Calculated properties

Compound; Symmetry; Method; Result; expt.
Ba2CdWO6; I4/m, #87; hybrid DFT (HSE06); "computed minimum direct energy gap 4.84 eV; theoretical density 7.61 g/cc; energy relative to the most stable decomposition products -29 meV/atom"; -
lead fluorochloride (PbClF); P4_2/mmc, #131; hybrid DFT (HSE06); "computed minimum direct energy gap 4.64 eV; theoretical density 6.06 g/cc"; "PbClF (P4/nmm): band gap 5.2 eV (single crystal, reflection spectroscopy); PbClF (matlockite, P4/nmm): density 7.1 g/cm³"
AgTiVS4; Imma; DFT (r2SCAN); computed minimum direct energy gap 0.17 eV; -
beryllium carbonate (BeCO3); Cc, #9; PBE0; "computed minimum direct energy gap 8.78 eV; theoretical density 2.12 g/cc"; -
Rb2NiSb2; Cmcm, #63; hybrid DFT (HSE06); computed minimum direct energy gap 1.44 eV; -
TiVO4; Cmmm, #65; hybrid DFT (HSE06); "computed minimum direct energy gap 2.36 eV; theoretical density 4.52 g/cc"; -
vacancy-ordered double perovskite rubidium hexachloropalladate; Fm-3m, #225; hybrid DFT (HSE06); computed minimum direct energy gap 2.30 eV; -
LiFeCrF6; P4_2nm, #102; DFT-PBE; computed minimum direct energy gap 0.34 eV; -